DFT results

Crystal  Space group  Case  Functional  Remark  Result  lab value
In2AlAsSb2  #156  -  PBEsol  -  wavenumber of the lowest-lying optical phonon at the Brillouin zone centre (negative if imaginary) 32.87 cm^-1  -
Cu2MnSnSe4  Fmm2  -  PBEsol  -  N(E) within ~0.4 eV of EF 0.250 states/eV per atom; spin polarization P close to the Fermi level 14.26 %; largest on-site spin moment 4.507 μB  -
WS2  #194  uniaxial [1-100] strain of +1.5%, laterally clamped  GFN1-xTB (tight binding)  -  theoretical band gap 1.71 eV  unstrained WS2 (layer-type, P63/mmc): band gap = 1.35 eV
CdHgBr2I2  Pmm2  -  PBE+D3(BJ)+SOC  -  electron effective mass 0.23 mₑ  -
NiAs-type NiBi  #194  ε_[0001] = -1%, uniaxial  PET-OMAD-S (machine-learned potential)  without LO-TO splitting  ω_max(Γ) 220 cm^-1  -
PtSe  P42/mmc  -  PET-OMat-S (machine-learned potential)  -  bulk elastic modulus 104 GPa  -
ZnCu  P4mm  -  r²SCAN  doubtful  N(E) within ~0.2 eV of EF 0.228 states/eV per atom  -
RbC8  #191  (0001) biaxial strain, ε = +2%  PET-MAD-S 1.6 (machine-learned potential)  -  strain energy 17.25 meV per atom; average in-plane stress (σxx + σyy)/2 (tensile > 0) 9.921 GPa  -
rock salt PbS  -  under an applied pressure of 4 GPa  PBE  -  volume per atom 25.3 A^3/atom  PbS (Fm-3m) at ambient pressure: volume = 25.91 Å³/atom (150 K, diffraction)
stannite Cu2MnSnS4  #121  -  PBEsol  -  volume per atom 19.7 A^3/atom  -
Ti2GaSeS2  #5  uniaxial [010] strain of +2.4%, laterally clamped  PBEsol  -  ⟨dNN⟩ 2.476 angstrom; shortest center-to-vertex distance in the Ga coordination polyhedron 2.472 angstrom; maximum first-shell bond length around gallium 2.697 angstrom  -
B2 HfRu  Pm-3m  -  PW91  without LO-TO splitting  ω_max(Γ) 160 cm^-1  -
In7GaAs6Sb2  #6  -  PET-OMat-S (machine-learned potential)  -  formation energy from the elements -0.20 eV atom⁻¹  -
AlSbO4  P3121  -  PBE  -  volume per atom 16.4 A^3/atom  -
Li2CdZnP2  #160  -  HSE06@PBE  -  theoretical direct band gap 1.830 eV  -
chalcopyrite ZnSnAs2  -  -  revPBE  -  wavenumber of the lowest-lying optical phonon at the Brillouin zone centre (negative if imaginary) 55.00 cm^-1  -
K3CoF6  #225  (001) biaxial strain, ε = +3%  rSCAN  -  largest on-site spin moment 3.240 μB  -
Ta2Nb2WC5  R-3m  +2% biaxial strain in the (0001) plane, other dimensions held  PBEsol  -  strain energy 19.65 meV per atom; average in-plane stress (σxx + σyy)/2 (tensile > 0) 14.57 GPa  -
NaS  #221  -  WC  -  N(E) within ~0.2 eV of EF 0.882 states/eV per atom; Fermi-surface average of vF 5.062 10⁵ m/s; relative total energy (P-62m phase taken as zero) 304.7 meV per atom  -
Si2CGe  P-4m2  +2% uniaxial strain along [110]  r²SCAN  -  mean strain normal to the load axis -0.475 %  -
Bi2SbTe3  #156  -  TPSS  doubtful: it includes the strain energy of another functional's geometry  formation energy from the elements -0.17 eV atom⁻¹  -
ordered Ga0.5Al0.5P  #115  -  PBEsol  -  static dielectric constant ε0 11.6  -
EuLa3Pt2Al14  #44  -  PBE+U  -  net magnetic moment μ 0.35 μ_B/atom  -
M-YTaO4  #15  -  PBEsol  -  theoretical direct band gap 4.080 eV  optical gap = 5.0 eV (single crystal, absorption edge from Tauc plots of polarized transmittance)